cuprous oxide [Pn3̄m], sheared by +2.25% between the [001] and [110] axes | rigid-ion Morse (force field) (remark: without LO-TO splitting) | highest phonon wavenumber at q = 0 (without LO–TO splitting): 708 1/cm [lab value: unstrained Cu2O (Pn-3m): highest zone-centre phonon = 79 meV (Γ4- (Γ15-) mode)]
ordered InP₀.₈As₀.₂ [R3m], sheared by +4.5% between the [0001] and [11̄00] axes | r²SCAN | electron effective mass m*: 0.06 m₀
Au1 Cu1 Sn8 [C222] | GGA-PBE | calculated band gap Eg: 0.0 eV
BN, sheet | revPBE+D3 | ionization potential (IP): 5.8 eV
chromium sulfide bromide, isolated sheet, +2.4% in-plane uniaxial strain perpendicular to the shortest lattice vector | MS2 | maximum site-projected spin moment: 2.761 μ_B
Au1 Gd1 In1 [P6̄2m] | WC (remark: doubtful) | electronic DOS in a window of about ±0.2 eV centered on the Fermi energy: 0.530 states/eV per atom | spin polarisation in the vicinity of the Fermi level: -27.77 %
Fe1 I1 Sb1 [Pmn2₁] | HSE | calculated smallest direct gap: 1.241 eV
C2 Ge3 [Cm], +1.5% biaxial strain in (001), no Poisson relaxation | GGA-PBE | mean nearest-neighbour distance: 1.960 Å | minimum first-shell coordination distance d_min of C: 1.500 Å | maximum distance from C to its first-shell neighbors: 2.427 Å
low cristobalite (silica), at p = 10 GPa | HSEsol | calculated band gap Eg: 7.6 eV [lab value: SiO2 (phase not stated) at ambient pressure: band gap = 9.0 eV (indirect)]
zinc silicon nitride [P3m1], +3% biaxial strain in (112̄0), no Poisson relaxation | PET-MAD-S 1.6 (machine-learned potential) (remark: without LO-TO splitting) | highest phonon wavenumber at q = 0 (without LO–TO splitting): 970 1/cm
Ba2 Co1 O6 V1 [P3̄m1] | r²SCAN | maximum site-projected spin moment: 0.000 μ_B
TaNbV2O10 [Pm] | r²SCAN+D3(BJ)-ATM | calculated smallest direct gap: 2.218 eV
K1 Mn1 P1 [P4/nmm], at p = 8 GPa | PET-OMat-S (machine-learned potential) (remark: not the ground state) | average volume per atom: 17 Å³/atom [lab value: K1 Mn1 P1 (P4/nmm) at ambient pressure: volume = 23.36 Å³/atom (diffraction)]
Ir1 Ni3 Si4 Ti4 [Pm] | MACE-MPA-0 (machine-learned potential) | arithmetic mean of the Voigt and Reuss shear moduli: 85.30 GPa | modulus of elasticity (Hill average): 218.7 GPa | Poisson's ratio νH in the Hill approximation: 0.282 | polycrystalline longitudinal sound velocity: 6.416 km/s | polycrystalline shear wave velocity: 3.535 km/s | Debye temperature from elastic wave velocities: 491.1 K
S4 Se2 Sn2 Ta1 [P3m1] | r²SCAN+rVV10 | calculated band gap Eg: 0.0 eV
cubic yttrium oxide [Ia3̄] | GGA-PBEsol | electron effective mass m*: 0.52 m₀
ordered Hf₀.₅Ti₀.₅O₂ [C2/m], (001) plane strained biaxially by +1.5% | GGA-PBEsol (remark: doubtful) | harmonic average of the effective mass of holes over crystal directions: 2.660 m₀
wurtzite aluminum antimonide, (112̄0) plane strained biaxially by -0.5% | HSE06@PBE | calculated band gap Eg: 1.5 eV [lab value: unstrained AlSb (cubic, F-43m): band gap = 1.62 eV (298 K)]
Cd1 Pb1 Se2 [R3̄m] | GGA-PBEsol (remark: without LO-TO splitting) | highest phonon wavenumber at q = 0 (without LO–TO splitting): 152 1/cm
Zr2S3Se [P3m1] | GGA-PBE (remark: doubtful) | electronic DOS in a window of about ±0.2 eV centered on the Fermi energy: 0.209 states/eV per atom
zinc-blende Si₀.₅Ge₀.₅ [F4̄3m], (001) plane strained biaxially by -1.5% | GW (G0W0 from PBE) | calculated band gap Eg: 0.9 eV [lab value: Si0.5Ge0.5 (alloy, amorphous): optical gap = 1.43 eV (film, hydrogenated a-Si,Ge:H, about 50 at.% Ge, magnetron sputtered, Tauc plot)]
Cl6 Cu1 Rb2 Zn1 [P3̄m1] | SevenNet-l3i5 (machine-learned potential) | average volume per atom: 26 Å³/atom
MgZnO2 [R3m], +0.8% biaxial strain in the (0001) plane | rigid-ion Morse (force field) | energy relative to the unstrained structure: 1.099 meV atom⁻¹ | ⟨σ∥⟩ (tension positive): 1.837 GPa
ordered In₀.₇₅Sc₀.₂₅N [P4̄3m] | GGA-PBE | lowest optical phonon frequency at Γ (imaginary shown as negative): 113.0 1/cm